{"formula": "cubic BaO3Ti", "sg": "Pm-3m", "case": "under uniaxial strain of +2% in the [001] direction", "xc": "GLLB-SC", "remark": "doubtful", "hole effective mass (harmonic mean over directions) [mₑ]": 1.247}
{"formula": "ScInAl2N4", "sg": "P1", "case": "P1 order with 67% unlike pairs", "xc": "GGA-PBE", "total-energy difference E − E(ordered Pm) [meV/atom]": -6.616}
{"formula": "stranskiite (As2CuO8Zn2)", "xc": "GGA-PBEsol", "magnetic moment [Bohr magnetons per atom]": 0.08}
{"formula": "GeO7SiY2", "sg": "Cm", "case": "under biaxial strain of -1% in the (001) plane", "xc": "GGA-PBEsol", "CBM effective mass [mₑ]": 0.47}
{"formula": "S7SeW4", "sg": "Cm", "case": "under biaxial strain of -1% in the (100) plane", "xc": "r²SCAN+rVV10", "hole effective mass (harmonic mean over directions) [mₑ]": 0.719}
{"formula": "Ti5Si3", "sg": "P63/mcm", "xc": "WC", "density of states within about 0.4 eV of the Fermi energy [states/eV per atom]": 0.662}
{"formula": "cubic Ag2O", "sg": "Pn-3m", "xc": "LDA", "elastic stiffness constant C11 [GPa]": 104.1, "elastic stiffness constant C12 [GPa]": 103.2, "elastic stiffness constant C44 [GPa]": -4.16}
{"formula": "Bi-I", "case": "under biaxial strain of +1.5% in the (0001) plane", "xc": "GGA-PBEsol", "unit-cell parameter a [Å]": 4.592, "c-axis lattice parameter [Å]": 11.43, "density ρ [g/cc]": 9.979, "nearest-neighbor distance averaged over all atoms [Å]": 3.096, "shortest Bi–X distance (X in the first shell) [Å]": 3.096, "maximum distance from Bi to its first-shell neighbors [Å]": 3.451, "experimental value": "unstrained Bi (native bismuth, R-3m): density 9.8 g/cm³; unstrained Bi (rhombohedral layered (hexagonal setting), R-3m): a = 4.546, c = 11.862 Å (single crystal, 300 K, X-ray diffraction)"}
{"formula": "Br2Ti", "case": "nanosheet", "xc": "PBEsol+SOC", "CBM depth below vacuum [eV]": 4.14}
{"formula": "S3SeSn2", "sg": "P21/m", "xc": "HSEsol", "calculated E_gap [eV]": 1.48}
{"formula": "TaNb2TiCo8", "sg": "P3m1", "xc": "LDA", "magnetic moment [Bohr magnetons per atom]": 0.14}
{"formula": "Co2Mg", "sg": "P63/mmc", "case": "NM calculation", "xc": "WC", "density of states within about 0.4 eV of the Fermi energy [states/eV per atom]": 1.329}
{"formula": "Ba4Se3Te", "sg": "Pm-3m", "xc": "GGA-PBE", "frequency of the lowest Γ-point optical mode (negative values denote imaginary frequencies) [cm^-1]": 47.13, "average ε∞": 5.427, "isotropically averaged refractive index n(λ → ∞)": 2.330, "birefringence (ne − no)": 0.000}
{"formula": "Ge3Si", "sg": "P3m1", "case": "strained +6.75% in shear between [0001] and [11-20]", "xc": "GGA-PBEsol", "E_strain [meV/atom]": 12.55, "stress in shear [GPa]": 2.702}
{"formula": "rutile-type CrO2", "case": "relaxed from the rutile structure", "xc": "PW91", "magnetic moment [Bohr magnetons per atom]": 0.67, "experimental value": "saturation moment per atom 0.63 μB (powder, 5 K, SQUID magnetometry)"}
{"formula": "Na2NbO6Ta", "sg": "R3", "case": "under biaxial strain of -1.5% in the (0001) plane", "xc": "GGA-PBE", "E_strain [meV/atom]": 4.240, "mean in-plane stress σ∥ (positive = tensile) [GPa]": -3.742}